Task: estimate the MACE-MPA-0 (machine-learned potential) result for Ag3Cu3Sn2 (space group Pmm2) (at 10 GPa).
Answer: volume 15.6 Å³/atom

Q: What does DFT-PBEsol give for CoNiAl₂ (space group R3m, No. 160)?
A: The volume is 12.5 Å³/atom.

Task: estimate the r2SCAN+rVV10 result for CaPbTi₂O₅S (space group Amm2, No. 38) (under 5 GPa pressure).
Answer: volume 13.9 Å³/atom

Task: estimate the SevenNet-l3i5 (machine-learned potential) result for fcc nickel.
Answer: volume 10.8 Å³/atom
In the lab, it shows a volume of 10.94 Å³/atom (diffraction).